Computed values

GaIn2Sb3 (P3m1, no. 156), (0001) plane strained biaxially by +3%
functional: LDA
remark: doubtful
density of states within about 0.2 eV of the Fermi level: 0.048 states/eV per atom

AuSn2 (I4/mmm, no. 139), (001) plane strained biaxially by -1.2%
functional: PBEsol
remark: doubtful: the k-mesh, or the interpolation on it, may be too coarse
density of states within about 0.2 eV of the Fermi level: 0.338 states/eV per atom
mean Fermi velocity: 9.849 10⁵ m/s

rutile vanadium dioxide, (101)-layered antiferromagnetic order
functional: LDA+U
remark: doubtful: it includes the strain energy of another functional's geometry
energy relative to the ferromagnetic start: -274.4 meV per V atom

MgAgN (Pnma), -0.8% uniaxial strain along [100]
functional: PBEsol
density of states within about 0.4 eV of the Fermi level: 0.162 states/eV per atom
energy relative to the unstrained cell: 0.167 meV/atom
uniaxial stress, positive in tension: -0.539 GPa

GdNi5 (P6/mmm, no. 191), -3% strain applied along the [11-20] axis
functional: PBEsol
volume: 13 Å³ per atom
experimental value: unstrained GdNi5 (P6/mmm): volume = 13.79 Å³/atom (diffraction)

thortveitite-type magnesium pyroarsenate
functional: PBE
shortest distance from O to its first shell of neighbours: 1.693 Å
longest distance from O to its first shell of neighbours: 1.735 Å

Co7Pd6Pt (P4/mmm, no. 123)
functional: WC
calculated band gap: 0.0 eV

GeSi2 (I-4m2, no. 119), +2% strain applied along the [001] axis
functional: GFN1-xTB (tight binding)
mean electron effective mass: 0.33 electron masses

AlN2Sc (Pmmn, no. 59)
functional: PBEsol
lattice constant a: 3.004 Å
lattice constant b: 4.361 Å
lattice constant c: 5.994 Å
density: 4.227 g/cm³
mean distance to the nearest neighbour: 2.074 Å

PdNi3GeSi (P3m1)
functional: revPBE
density of states within about 0.2 eV of the Fermi level: 0.551 states/eV per atom

Ge2Pd3PtSi2 (Pm, no. 6), +1.12% shear deformation between [100] and [010]
functional: PBEsol
mean distance to the nearest neighbour: 2.449 Å
shortest distance from Ge to its first shell of neighbours: 2.471 Å
longest distance from Ge to its first shell of neighbours: 2.903 Å

C4GeSnTa4 (P3m1, no. 156)
functional: WC
density of states within about 0.2 eV of the Fermi level: 0.294 states/eV per atom

In2NbSbO8 (Cm)
functional: optB88-vdW
calculated smallest direct gap: 2.111 eV

Co6MnO8 (R-3m)
functional: PBEsol
density of states within about 0.4 eV of the Fermi level: 1.026 states/eV per atom
spin polarisation near the Fermi level: 2.57 %
largest spin moment on one atom: 2.770 μB

molybdenum ditelluride (MoTe2), two-dimensional structure, +2.4% uniaxial strain along the shortest lattice vector
functional: Stillinger-Weber (force field)
remark: without LO-TO splitting
highest zone-center phonon frequency: 331 cm⁻¹

TiSiC2 (Cm), -0.8% biaxial strain in the (001) plane
functional: HSEsol
calculated smallest direct gap: 1.685 eV

fluorite-type nickel disilicide, +3% strain along the [001] axis, no transverse cell relaxation
functional: GFN1-xTB (tight binding)
energy relative to the unstrained cell: 3.310 meV/atom
uniaxial stress, positive in tension: 2.292 GPa

tin triphosphide (SnP3) (R-3m, no. 166), under 2 GPa pressure
functional: PBE
volume: 21 Å³ per atom
experimental value: SnP3 (R-3m) at ambient pressure: volume = 20.65 Å³/atom (diffraction)

CoFe2MnNi8 (C2/m, no. 12), +1% strain applied along the [100] axis
functional: RPBE
net magnetic moment: 1.3 μB per atom

HfO8V3 (P-4m2, no. 115)
functional: PW91
formation energy: -2.7 eV per atom

AuCu3Sn4 (C2/m, no. 12)
functional: PET-OMAD-S (machine-learned potential)
lowest optical phonon at the zone centre (negative if imaginary): 50.66 cm⁻¹

tetragonal zirconia, (001) plane strained biaxially by -1.2%
functional: PBEsol
lattice constant a: 3.544 Å
lattice constant c: 5.205 Å
density: 6.261 g/cm³
mean distance to the nearest neighbour: 2.065 Å
shortest distance from Zr to its first shell of neighbours: 2.065 Å
longest distance from Zr to its first shell of neighbours: 2.065 Å
experimental value: unstrained ZrO2 (tetragonal, P42/nmc): a = 5.11 Å (face-centred fluorite-type cell), density = 6.1 g/cm³ (high-temperature form)

copper gallium sulfide (CuGaS2) (R3m, no. 160)
functional: PET-MAD-S 1.6 (machine-learned potential)
energy relative to the I-42d structure: 194.1 meV/atom

beta-gallium selenide
functional: BLYP+D3
lowest optical phonon at the zone centre (negative if imaginary): 26.57 cm⁻¹